Calculated properties

* RaBaCu4As4 (radium barium copper arsenide) (P4mm): r2SCAN spectral width of the hyperbolic region 0.16 eV, chroma C* 13, CIELAB L* 60, colour coordinate a* 2, color coordinate b* -13, minimum principal-axis plasma energy ħω_p,min 2.09 eV
* Zr3AsSe3 (P63/m): r2SCAN magnetization M 0.00 Bohr magnetons per atom
* Ga2GeTe (I-42d): r2SCAN heat of formation -0.24 eV/atom
* strontia (P63/mmc): r2SCAN atomic volume 17.1 Å3/atom [experimental value: SrO (Fm-3m): volume = 17.19 Å³/atom (298 K, diffraction)]
* Cr3NiH4 (P4/mmm): r2SCAN magnetization M 0.00 Bohr magnetons per atom
* Na2CuP (sodium copper phosphide) (Cmcm), gap: own, wavelength: 589, thickness: 500: r²SCAN+rVV10 with independent particles and r²SCAN+rVV10's gap, where absorption reaches 1 per μm (remark: by direct transitions alone, 0.44 eV above the indirect gap) photon energy at which the absorption coefficient reaches 1 μm⁻¹ 1.23 eV
* half-Heusler CaAuBi: r2SCAN spin polarization P of the electric current (P < 0 for minority spin) 0.0 %, ħω_p (minimum over directions) 1.76 eV, intraband plasma frequency maximised over crystal directions 1.76 eV, ρλ figure of merit 93.4 10⁻¹⁶ Ω m², best-axis resistivity scaling figure of merit ρ0 × λ 93.4 10⁻¹⁶ Ω m², ρ × λ (worst-case axis) 93.4 10⁻¹⁶ Ω m²
* barium copper sulfur fluoride (P4/nmm): an optimally tuned hybrid (PBE-based) tuned short-range exact-exchange mixing parameter 24.8 %, spread of the Wannier function used for tuning 2.18 Å²
* La3CuGeS7 (P63): r2SCAN (remark: without LO-TO splitting) maximum zone-center phonon frequency (no LO-TO splitting) 418 cm^-1
* orthorhombic lead dibromide: r²SCAN+rVV10 magnetization M 0.00 Bohr magnetons per atom
* Y-Ru-Sn compound Y2RuSn (Fm-3m): r2SCAN D_calc 7.10 g/cm³, cohesive energy Ec 4.92 eV/atom, DOS at the Fermi level 0.361 per eV per atom
* Ba3Br4Cl4 (C2/m): r²SCAN+rVV10 calculated band gap 2.27 eV